## AlSBr (C2/m, No. 12)
LDA results
remark: doubtful: it includes the strain energy of another functional's geometry
ΔEf: -1.26 eV per atom

## HfNbCoSi2 (C2/m, No. 12), +3% biaxial strain in (010), no Poisson relaxation
PBEsol results
D(E) averaged from about 0.2 eV below to about 0.2 eV above EF: 0.641 states/eV per atom
strain energy: 34.19 meV per atom
mean in-plane normal stress in the tension-positive convention: 11.64 GPa

## Lu2Cu2SrPbSe6 (Amm2, No. 38)
MACE-MPA-0 (machine-learned potential) results
volume: 24.0 Å^3/atom

## α-yttrium disilicate, uniaxial strain ε = +0.5% along [001]
PBEsol results
lowest Γ-point phonon frequency excluding acoustic modes (imaginary reported as negative): 51.12 cm-1
one-third of the trace of the high-frequency dielectric tensor: 3.554
direction-averaged n(0): 1.885
lab value: unstrained Y2Si2O7 (phase not stated): refractive index 1.738 (at 589 nm, middle principal value)

## Al3N2As (Cmc2_1, No. 36), +0.75% (001) biaxial strain
TM results
hole effective mass (harmonic mean over directions): 0.966 m0
strain energy: 1.373 meV per atom
mean in-plane normal stress in the tension-positive convention: 2.275 GPa

## AgInS2 (silver indium sulfide) (R-3m, No. 166)
vdW-DF2 results
volume: 22.6 Å^3/atom
lab value: volume 19.76 Å³/atom (diffraction)

## Sr2IrPtGa4 (Amm2, No. 38)
PET-MAD-S 1.6 (machine-learned potential) results
incompressibility: 60 GPa

## CdZn4SeTe4 (Imm2)
HSE06 results
calculated Eg (direct): 1.910 eV
hole effective mass (harmonic mean over directions): 0.243 m0